Computed values

DFT-HSE06 gives MnGa₄ (Im3̄m) (8 GPa) a density of states within about 0.4 eV of the Fermi level of 0.190 states/eV per atom, a highest zone-centre vibration of the computed cell of 378.0 cm⁻¹ and a largest spin moment on one atom of 2.534 μB. Experimentally, MnGa4 (cubic PtHg4 type, Im-3m) at ambient pressure has an ordered moment of 0.8 μB (for Mn, 1.5 K, neutron powder diffraction).
optB88-vdW gives RhPt₅ (P4/mmm) a density of states within about 0.4 eV of the Fermi level of 1.617 states/eV per atom.
LDA+SOC gives Ti₃C₂Si (P6₃/mmc) a density of states within about 0.4 eV of the Fermi level of 0.316 states/eV per atom.
DFT (LDA) gives Nb₂PtCu (C2/m) a density of states within about 0.4 eV of the Fermi level of 0.735 states/eV per atom.
DFT-PBEsol predicts that La₈AgAuAl₂ (I4/mmm) (+3% shear deformation between [100] and [001]) has a density of states within about 0.4 eV of the Fermi level of 1.012 states/eV per atom, an energy relative to the unstrained cell of 2.097 meV/atom and a shear stress of 0.779 GPa.
rSCAN predicts that Nb₃Mn₂Ag (P4/mmm) has a density of states within about 0.4 eV of the Fermi level of 0.692 states/eV per atom.
optB88-vdW predicts that Al₂B₅N₆P (R3m) (under biaxial strain of -1.5% in the (0001) plane) has a density of states within about 0.4 eV of the Fermi level of 0.043 states/eV per atom.
rVV10 predicts that LiS₈ (C2/m) has a density of states within about 0.4 eV of the Fermi level of 0.272 states/eV per atom and a highest zone-centre vibration of the computed cell of 665.0 cm⁻¹.
WC gives Ni₂PtAg₃Bi₆ (R3̄) a density of states within about 0.4 eV of the Fermi level of 0.408 states/eV per atom.
DFT-r2SCAN predicts that Cs₂CoCl₅F (I4mm) (remark: doubtful: the run may have ended in a false, metastable or unconverged electronic or spin state) has a density of states within about 0.4 eV of the Fermi level of 0.576 states/eV per atom and a spin polarisation near the Fermi level of -64.46 %.
PBEsol+SOC gives TaFeRu₂ (P4/mmm) a density of states within about 0.4 eV of the Fermi level of 1.083 states/eV per atom, a largest spin moment on one atom of 1.765 μB and a largest orbital moment on one atom, in size of 0.086 μB.
DFT-r2SCAN gives Sn₂Si₃ (Imm2) a density of states within about 0.4 eV of the Fermi level of 0.066 states/eV per atom.
DFT-PBEsol gives TaSTe (F4̄3m) a density of states within about 0.4 eV of the Fermi level of 0.684 states/eV per atom.
OFR2 gives W₂TiMoTe₈ (P6̄m2) a density of states within about 0.4 eV of the Fermi level of 0.264 states/eV per atom.
SOGGA predicts that Nb₄Rh₄Sn₃Sb (P4̄3m) (in the Nb₄Rh₄Bi₃Sb lattice) has a density of states within about 0.4 eV of the Fermi level of 0.898 states/eV per atom.
DFT-PBEsol predicts that In₄Sb₃Se (I4̄2m) has a density of states within about 0.4 eV of the Fermi level of 0.297 states/eV per atom, a shear modulus (Hill average) of 10.58 GPa, a Young's modulus (Hill average) of 29.13 GPa, an elastic constant C11 of 52.41 GPa, an elastic constant C12 of 34.48 GPa and an elastic constant C13 of 33.31 GPa.